Calculations on Mg2AgCs3Br9 in P-3m1 with HSE06 yield a largest sphere-integrated Ag moment magnitude of 0.25 Bohr magnetons.

Experiment gives Ga2NiS4 (P-3m1) a Curie-Weiss temperature of -80 K (from the magnetic susceptibility). Calculations on Ga2NiS4 in C2 with r2SCAN yield a Weiss temperature of -81 K.

With r2SCAN, we obtain for MoTi2 in C2/m a plasma energy of 4.41 eV, an RMS Fermi velocity of 3.16 ×10⁵ m/s, a ρ_0λ product of 8.52 ×10⁻¹⁶ Ω m², a lowest plasma frequency ω_p of 3.49 eV, a maximum plasma frequency of 4.86 eV and a ρλ product along the best axis of 6.94 ×10⁻¹⁶ Ω m².

With r2SCAN+rVV10, we obtain for C6H16Br6N4O4Re in P-1 a dE_g/dP of -54.8 meV/GPa, a calculated change in band gap per unit volumetric strain of 0.90 eV, a calculated hydrostatic deformation potential of the lowest direct gap (dE/d ln V) of -1.01 eV, a normalized volume derivative of the magnetic moment, (V/M)(dM/dV) of 0.03 and a bulk modulus (K) of 16.4 GPa.

With r2SCAN, we obtain for Nd2NCl3 in Pbcn (remark: 4f levels left out) a calculated band gap of 3.76 eV.

With r2SCAN, we obtain for NbTi in P21/m a single-crystal elastic constant C44 of 28.4 GPa, a single-crystal elastic constant C55 of 28.7 GPa, a single-crystal elastic constant C66 of 22.4 GPa, a single-crystal elastic constant C15 of 3.6 GPa, a single-crystal elastic constant C25 of -3.1 GPa and a single-crystal elastic constant C35 of 7.5 GPa.

Calculations on Ni2SbTe2 in P63/mmc with r2SCAN+rVV10 yield an imaginary part of the interband dielectric function at 0.5 eV of 52, an imaginary part of the interband dielectric function at 0.75 eV of 37, an imaginary part of the interband dielectric function at 1 eV of 36, an imaginary part of the interband dielectric function at 1.25 eV of 40, an imaginary part of the interband dielectric function at 1.5 eV of 19 and an imaginary part of the interband dielectric function at 2 eV of 25.

With r2SCAN, we obtain for AgHfB in Cmcm a λ_dip (reflectance) of 460 nm and a reflectivity at the dip of 42 %.

Calculations on AgPd6Sc in P4/mmm with r2SCAN yield an ε′(633 nm) of 2.6 and an imaginary relative permittivity (2nk) at 633 nm of 17.

With r2SCAN, we obtain for Pt5CoNb2 in Amm2 a normalized volume derivative of the magnetic moment, (V/M)(dM/dV) of 0.86 and a bulk modulus (K) of 253 GPa.

Calculations on AgGaS2 in Pna21 with r2SCAN yield a valence-band separation E_v1 − E_v2 of 0.03 eV.

Calculations on PbTcO4Cl in C2/m with r2SCAN+rVV10 yield an electron effective mass along [10−1] of 1.5 mₑ, an electron effective mass along b of 4.6 mₑ and an electron effective mass m_e* at 22° to [101] of 7.3 mₑ.